| Compound | Symmetry | System | Method | Remark | Result | measured |
|---|---|---|---|---|---|---|
| scheelite-type NaO4I | I41/a | - | PBEsol+D3 | without LO-TO splitting | top optical phonon 746 cm-1 | highest zone-centre phonon = 847.3 cm⁻¹ (powder, 293 K, Raman) |
| cubic Rh<sub>2</sub>Y | Fd-3m | (001) plane strained biaxially by -2.25%, remaining dimensions unchanged | PBEsol | doubtful: the k-mesh, or the interpolation on it, may be too coarse | density of states within about 0.2 eV of the Fermi level 0.519 states/eV per atom | - |
| W4Mo3N7 | P-6m2 | P-6m2 order with 21% unlike pairs | r2SCAN | - | volume 10.2 Å³/atom | - |
| rhombohedral Ga<sub>4</sub>TeSe<sub>2</sub>S | R3m | - | PET-MAD-S 1.6+D3(BJ) (machine-learned potential) | - | shear modulus (Hill average) 18.71 GPa; Young's modulus (Hill average) 46.66 GPa; elastic constant C11 94.75 GPa; elastic constant C12 24.04 GPa; elastic constant C13 11.53 GPa; elastic constant C33 32.78 GPa | - |
| VTi2ZrN4 | P2/m | - | PET-OMat-S (machine-learned potential) | - | energy of formation -1.55 eV/atom | - |
| monoclinic In<sub>2</sub>AgNaS<sub>4</sub> | C2/m | - | LDA | - | mean electron mass 0.14 m_e | - |
| orthorhombic CdSi<sub>4</sub> | Fmmm | - | r2SCAN+SOC | - | density of states within about 0.4 eV of the Fermi level 0.295 states/eV per atom | - |
| D022 Pt<sub>3</sub>V | - | under uniaxial strain of -3% in the [110] direction | PBEsol | - | mean transverse strain 0.855 % | - |
| rhombohedral ZnGaInO<sub>4</sub> | R3m | -1.2% isotropic strain within the (0001) plane | PBEsol | - | energy relative to the unstrained cell 3.095 meV/atom; mean in-plane stress, positive in tension -3.469 GPa | - |
| rutile-type SiO<sub>2</sub> | - | - | SevenNet-l3i5 (machine-learned potential) | - | energy relative to the C2/c structure 194.8 meV/atom | - |
| orthorhombic Ag<sub>3</sub>InO<sub>2</sub> | Cmce | -0.5% isotropic strain within the (100) plane | PBEsol | - | density of states within about 0.4 eV of the Fermi level 0.118 states/eV per atom | - |
| B1 CsI | - | -1.5% isotropic strain within the (001) plane | PBEsol | without LO-TO splitting | top optical phonon 70 cm-1 | unstrained CsI (Pm-3m): highest zone-centre phonon = 63.7 cm⁻¹ (give or take 1.7) |